HfZrO4 (space group P-4m2)
functional: HSE06@PBE
calculated band gap: 6.29 eV

trigonal Zn2PCl (space group P3m1), +2% biaxial strain parallel to (0001)
functional: PBE+D3(BJ)
ε⊥ (normal to the (0001) plane): -1.142 %

orthorhombic ordered In0.25Al0.75Sb (space group Pmm2), -1.5% biaxial strain parallel to (100)
functional: DFT (PBE)
mean atomic volume: 31.0 Å3/atom

hexagonal ZrPbTe3 (space group P63/mmc)
functional: PW91
remark: doubtful
near-Fermi-level density of states (DOS, window half-width ≈ 0.2 eV): 0.433 states/eV per atom

cubic barium stannate (space group Pm-3m), initial space group Amm2
functional: HSE06@PBE
calculated band gap: 2.52 eV
observed: band gap 2.95 eV (cubic perovskite, single crystal, optical transmission)

trigonal In5GaP3As3 (space group P3m1)
functional: rev-vdW-DF2
mean atomic volume: 27.1 Å3/atom

rhombohedral ordered Cd0.25Zn0.75S0.75Se0.25 (space group R3m), +3% biaxial strain parallel to (0001)
functional: PBE+D3
calculated band gap: 1.24 eV

cubic NiFe3O (space group Pm-3m), constrained to the Fe3NiN lattice
functional: DFT-LDA
magnetic moment per atom: 1.28 Bohr magnetons per atom

ordered ZrS1.5Se0.5, atomically thin sheet, biaxially strained in plane by -0.8%
functional: r2SCAN meta-GGA
average nearest-neighbor distance: 2.557 Å
thickness d from the bottommost to the topmost atom: 3.254 Å
smallest first-neighbour distance of selenium: 2.661 Å
first-shell Se bond distance (max.): 2.741 Å

tetragonal Sn2Fe5ScC2 (space group I4/mmm)
functional: r2SCAN meta-GGA
remark: not the ground state
calculated band gap: 0.00 eV

tetragonal SnZrPb2O6 (space group P4/mmm)
functional: GW (G₀W₀@PBE)
calculated band gap: 2.90 eV

trigonal LiCsSO (space group P3m1)
functional: DFT (PBE)
mean atomic volume: 26.2 Å3/atom